Compound & Symmetry & Case & Functional & Remark & Result & experiment \\
\hline
GeSi2 & P-3m1 & +3.6% biaxial strain parallel to (0001) & MACE-MPA-0 (machine-learned potential) & - & energy relative to the unstrained structure 28.06 meV atom⁻¹; average in-plane normal stress (+ tensile, − compressive) 5.457 GPa & - \\
monoclinic double perovskite Sr2NiTeO6 & - & - & DFT-PBEsol & - & volume 12 Å3/atom & volume 12.33 Å³/atom (diffraction) \\
Ta2NbN3 & P-6m2 & - & DFT-PBE & - & volume 11 Å3/atom & - \\
hcp Ni & P63/mmc & - & revPBE & - & lowest zone-center optical phonon frequency (negative if imaginary) 126.0 1/cm & - \\
RuMo4 & I4/mmm & at 3 GPa & LAK & - & density of states within about 0.2 eV of the Fermi energy 0.610 states/eV per atom & - \\
cubic pyrochlore Ca2Ta2O7 & - & - & DFT-PBE & without LO-TO splitting & highest phonon wavenumber at q = 0 (without LO–TO splitting) 876 1/cm & - \\
LaScO3 & P3m1 & at the lattice parameters of LaLuO3 & HSEsol & - & computed minimum direct energy gap 5.105 eV & unstrained LaScO3 (Pnma): band gap 6.0 eV (onset of optical conductivity) \\
LaLuS3 & P21/m & - & DFT-PBE & - & lowest zone-center optical phonon frequency (negative if imaginary) 53.02 1/cm & - \\
α-Ge3N4 & - & +1% biaxial strain parallel to (0001) & DFT (LDA) & - & volume 12 Å3/atom & - \\
SnReS2Se2 & P3m1 & -3% uniaxial strain along [11-20] & DFT (LDA) & - & computed bandgap 0.0 eV & - \\
ordered In0.25Sc0.75N & C2/m & - & DFT-PBEsol & - & formation energy from the elements -1.5 eV/atom & - \\
Zn4S2SeTe & P3m1 & P3m1-ordered, unlike-pair fraction 10% & HSE06@PBE & - & computed bandgap 1.0 eV & - \\